hexagonal Ne [P6₃/mmc, #194], under 8 GPa pressure; HSE06+D3; volume per atom: 11.8 Å^3/atom
orthorhombic HgTe [Pnma, #62]; rev-vdW-DF2; lattice constant a: 9.299 Å; b-axis length: 4.577 Å; c-axis length: 6.265 Å; crystal density: 8.175 g cm⁻³; average nearest-neighbour interatomic distance: 2.798 Å; vs observed: HgTe (coloradoite, F-43m): density = 8.07 g/cm³ (natural mineral)
tetragonal Hf₆TiMnPd₄ [I4mm, #107], +3% shear, axes [110] and [001]; PET-OMat-S (machine-learned potential) (remark: not the ground state); energy relative to the unstrained structure: 3.087 meV/atom; shearing stress (τ): 1.806 GPa
PtSeO4 [Cmcm], at 2.5 GPa; DFT-LDA; CBM effective mass: 0.55 m₀
monoclinic W₅Mo [C2/m, #12], +3.6% (100) biaxial strain; r2SCAN meta-GGA; electronic DOS in a window of about ±0.2 eV centered on the Fermi energy: 0.447 states/eV per atom; energy relative to the unstrained structure: 72.14 meV/atom; mean in-plane normal stress in the tension-positive convention: 19.38 GPa
trigonal TlPtBiO₆ [P312, #149], +1.6% (101̄0) biaxial strain, out-of-plane dimension fixed; PET-MAD-S 1.6 (machine-learned potential); energy relative to the unstrained structure: 5.745 meV/atom; mean in-plane normal stress in the tension-positive convention: 4.140 GPa
M'-YTaO4 [P2/c], +2.4% shear strain between [010] and [001]; HSE06 hybrid DFT; theoretical smallest valence-to-conduction band gap at the same k-point: 6.124 eV; m_h* (harmonic average over directions): 1.901 m₀; energy relative to the unstrained structure: 1.402 meV/atom; shearing stress (τ): 1.529 GPa; vs observed: unstrained YTaO4 (C2/c): band gap = 5.0 eV (transmittance)
tetragonal K₂FeFCl₄ [P4/mmm, #123]; HSE06+BSE (remark: not the ground state); binding energy of the lowest zero-momentum exciton: 2.080 eV; E_opt (first bright exciton): 1.741 eV
hexagonal Sr₂NiPd [P6₃/mmc, #194]; r²SCAN+rVV10; volume per atom: 30.6 Å^3/atom
orthorhombic SbNO [I2₁2₁2₁, #24], uniaxial strain ε = -3% along [001]; PET-MAD-S 1.6 (machine-learned potential); volume per atom: 20.3 Å^3/atom
trigonal ScNb₃C₂P₂ [P3m1, #156], uniaxial [11̄00] strain of +1%, laterally clamped; SG4; electronic DOS in a window of about ±0.2 eV centered on the Fermi energy: 0.231 states/eV per atom
KAg3F6 [Cmmm]; DFT (PBEsol); electronic DOS in a window of about ±0.2 eV centered on the Fermi energy: 0.434 states/eV per atom
LiTiRhGe [F-43m]; r2SCAN meta-GGA; CBM effective mass: 0.79 m₀
rhombohedral Al₄C₃ [R3̄m, #166], +2.25% shear, axes [0001] and [112̄0]; SOGGA; m_h* (harmonic average over directions): 0.725 m₀; energy relative to the unstrained structure: 1.871 meV/atom; shearing stress (τ): 2.326 GPa
orthorhombic Pb₄SSe₂Te [F222, #22]; DFT-LDA; volume per atom: 28.4 Å^3/atom
cubic NbCoNiAl [F4̄3m, #216]; DFT-LDA (remark: doubtful); enthalpy of formation: -0.44 eV per atom